Computed values

Mg (magnesium) in Fm-3m, no. 225
functional: r²SCAN
density of states within about 0.2 eV of the Fermi level: 0.426 states/eV per atom
mean Fermi velocity: 11.79 10⁵ m/s
shear modulus (Hill average): 16.36 GPa
Young's modulus (Hill average): 43.13 GPa
elastic constant C11: 48.19 GPa
elastic constant C12: 35.20 GPa
measured: Mg (P63/mmc): shear modulus 17 GPa (298 K, annealed), Young's modulus 45 GPa (soft)

Hf$_{2}$SC in P6$_{3}$/mmc, no. 194, at the lattice parameters of Nb$_{2}$SC
functional: DFT-LDA
density of states within about 0.2 eV of the Fermi level: 0.160 states/eV per atom

TaGaSe$_{4}$ in P2/m, no. 10, [001] axis strained by +3%, remaining dimensions unchanged
functional: rev-vdW-DF2
density of states within about 0.2 eV of the Fermi level: 0.279 states/eV per atom
energy relative to the unstrained cell: 5.536 meV/atom
uniaxial stress, positive in tension: 2.402 GPa

AlAg in P6$_{3}$/mmc, no. 194
functional: GGA-PBEsol
density of states within about 0.2 eV of the Fermi level: 0.309 states/eV per atom
mean Fermi velocity: 8.936 10⁵ m/s
Drude plasma energy (mean over directions): 7.133 eV
Drude plasma energy (in the basal plane): 7.270 eV
Drude plasma energy (along c): 6.852 eV
resistivity times mean free path, ρλ (mean over directions): 9.890 10⁻¹⁶ Ω m²

WMoO6 in P4/mmm, at 5 GPa
functional: GGA-PBE
remark: doubtful
density of states within about 0.2 eV of the Fermi level: 0.104 states/eV per atom

CuCoAl2 in P4/mmm
functional: DFT-LDA
density of states within about 0.2 eV of the Fermi level: 0.468 states/eV per atom
mean Fermi velocity: 4.576 10⁵ m/s
shear modulus (Hill average): 81.36 GPa
Young's modulus (Hill average): 210.4 GPa
elastic constant C11: 245.8 GPa
elastic constant C12: 131.1 GPa

BaSi$_{2}$ (barium disilicide) in P6/mmm, no. 191, uniaxial [1-100] strain of +1%
functional: r²SCAN
density of states within about 0.2 eV of the Fermi level: 0.586 states/eV per atom

Pb$_{3}$Ga in Fm-3m, no. 225
functional: r²SCAN
remark: doubtful
density of states within about 0.2 eV of the Fermi level: 0.623 states/eV per atom
mean Fermi velocity: 9.804 10⁵ m/s

BaSrGe6 in Fm-3m
functional: r²SCAN
remark: doubtful
density of states within about 0.2 eV of the Fermi level: 0.337 states/eV per atom

Nb$_{4}$Ta$_{2}$CN$_{2}$ in C2, no. 5
functional: SCAN
density of states within about 0.2 eV of the Fermi level: 0.305 states/eV per atom

Pt5NiGe3Si in Amm2
functional: r²SCAN
density of states within about 0.2 eV of the Fermi level: 0.392 states/eV per atom

CuAl in Pm-3m, no. 221, at 2 GPa
functional: DFT-LDA
density of states within about 0.2 eV of the Fermi level: 0.336 states/eV per atom

ordered Sn$_{1.5}$Si$_{0.5}$C in P3m1, no. 156, at 0.5 GPa
functional: r²SCAN
density of states within about 0.2 eV of the Fermi level: 0.267 states/eV per atom

TaS2 in R-3m
functional: rev-vdW-DF2
density of states within about 0.2 eV of the Fermi level: 0.495 states/eV per atom
mean Fermi velocity: 5.232 10⁵ m/s
Drude plasma energy (mean over directions): 4.625 eV
Drude plasma energy (in the basal plane): 5.558 eV
Drude plasma energy (along c): 1.552 eV
resistivity times mean free path, ρλ (mean over directions): 13.84 10⁻¹⁶ Ω m²
measured: TaS2 (P63/mmc): plasma energy 2.98 eV (single crystal, in the basal plane, in-plane reflectivity), plasma energy 2.98 eV (roughly, in the basal plane, from the integrated optical conductivity, on a single crystal)

Co$_{2}$La$_{2}$O$_{3}$Se$_{2}$ in I4/mmm, no. 139, FM state
functional: GGA-PBE
density of states within about 0.2 eV of the Fermi level: 0.452 states/eV per atom
spin polarisation near the Fermi level: -37.73 %
largest spin moment on one atom: 2.256 μB
measured: Co2La2O3Se2 (I4/mmm): ordered moment 3.53 μB (for Co, neutron powder diffraction)

CuMgO2 in Cm
functional: vdW-DF-cx
density of states within about 0.2 eV of the Fermi level: 0.730 states/eV per atom
spin polarisation near the Fermi level: -65.24 %
largest spin moment on one atom: 0.573 μB